Calculated properties

Formula, Space group, Case, Method, Remark, Result, lab value
L10 FeNi, -, -, CHGNet 0.3.0 (machine-learned potential), -, volume 11.2 Å³ per atom, volume 11.49 Å³/atom (diffraction)
ordered Cd0.5Zn0.5Se0.5Te0.5, Pmm2, "(100) biaxial strain, ε = -0.8%", GGA-PBE, without LO-TO splitting, top optical phonon 177 cm⁻¹, -
I4InLi, R-3m, -, PBE+D3(BJ), -, density 5.408 g/cm³; mean distance to the nearest neighbour 2.978 Å; lattice constant a 4.245 Å; lattice constant c 74.31 Å; mean distance from the Li site to its 6 nearest neighbours 2.909 Å, -
CaCu5-type NdPt5, -, under uniaxial strain of -1% in the [0001] direction, GGA-PBE, -, net moment 0.53 μB per atom, -
Fe4CoPd2Ni, R3m, -, DFT-LDA, -, density of states within about 0.2 eV of the Fermi level 1.102 states/eV per atom; spin polarisation near the Fermi level -66.12 %; largest spin moment on one atom 2.823 μB, -
Mg5O6Zn, P31m, under +0.75% shear between [11-20] and [0001], GGA-PBEsol, -, calculated band gap 2.79 eV, -
MoNbSe4, P-6m2, "(0001) biaxial strain, ε = -3.6%", rev-vdW-DF2, -, "density of states within about 0.2 eV of the Fermi level 0.545 states/eV per atom; energy relative to the unstrained cell 36.59 meV/atom; mean in-plane stress, positive in tension -7.969 GPa", -
Bi2SeTe2, -, two-dimensional (2D) nanosheet, GGA-PBE, doubtful, ionization potential 5.90 eV, -
In3Y, Pm-3m, lattice fixed to that of YTl3, LDA (VWN), doubtful, mean Fermi velocity 7.043 10⁵ m/s, -
AlB2-type B2Ti, P6/mmm, under +3.38% shear between [0001] and [1-100], GGA-PBE, -, mean distance to the nearest neighbour 1.947 Å; shortest distance from Ti to its first shell of neighbours 2.340 Å; longest distance from Ti to its first shell of neighbours 2.420 Å, -
Cu3Ni, I4/mmm, under uniaxial strain of +1% in the [100] direction, r2SCAN meta-GGA, "doubtful: the average over energy may be far from the value at the Fermi level itself, and can even change the other way", density of states within about 0.2 eV of the Fermi level 0.427 states/eV per atom, -
Ge2IrNi7Si6, Pm, -, r2SCAN meta-GGA, -, density of states within about 0.4 eV of the Fermi level 0.271 states/eV per atom, -
CuAu-type In0.5Ga0.5As, -, -, PET-OMat-S (machine-learned potential), -, bulk modulus 52 GPa, -
HfMoPt8, P-1, -, GGA-PBEsol, -, density of states within about 0.2 eV of the Fermi level 1.034 states/eV per atom, -
ordered Ge0.625Si0.375, P3m1, "+1.5% biaxial strain parallel to (0001), zero out-of-plane strain", Tersoff (force field), -, "energy relative to the unstrained cell 6.156 meV/atom; mean in-plane stress, positive in tension 2.968 GPa", -
TaW3, P2/m, lattice fixed to that of W3Mo, r2SCAN meta-GGA, -, density of states within about 0.2 eV of the Fermi level 0.317 states/eV per atom; mean Fermi velocity 8.015 10⁵ m/s, -